{"compound": "monoclinic B8O", "space_group": "Pm, No. 6", "method": "r2SCAN shifted to the HSE06 gap", "photon energy at which the direct absorption coefficient reaches 1 μm⁻¹ [eV]": 3.62, "calculated energy difference ΔE (absorption onset minus band gap) [eV]": 0.75, "photon energy at which the direct absorption coefficient reaches 10 μm⁻¹ [eV]": 4.64, "589 nm absorption coefficient due to k-conserving transitions [per μm]": 0.00, "ideal solar cell efficiency η (thickness L = 0.5 μm, direct absorption) [%]": 1.1}
{"compound": "orthorhombic palladium sulfide (Pd2S3)", "space_group": "Pmmn, No. 59", "method": "r2SCAN+rVV10", "m_h* (∥ b) [mₑ]": 0.15, "hole effective mass along the c axis [mₑ]": 3.1, "m_h* along a [mₑ]": 4.1}
{"compound": "LiClO4", "space_group": "Pnma", "expt.": "volume = 11.91 Å³/atom (173 K, diffraction)", "method": "DFT-r2SCAN", "V/N [Å3/atom]": 12}
{"compound": "triclinic C13H15NO4", "space_group": "P-1, No. 2", "method": "r2SCAN+rVV10", "n(N 2p) per atom summed over filled states": 3.5, "centroid of the occupied N 2p PDOS (E_VBM = 0) [eV]": -3.33}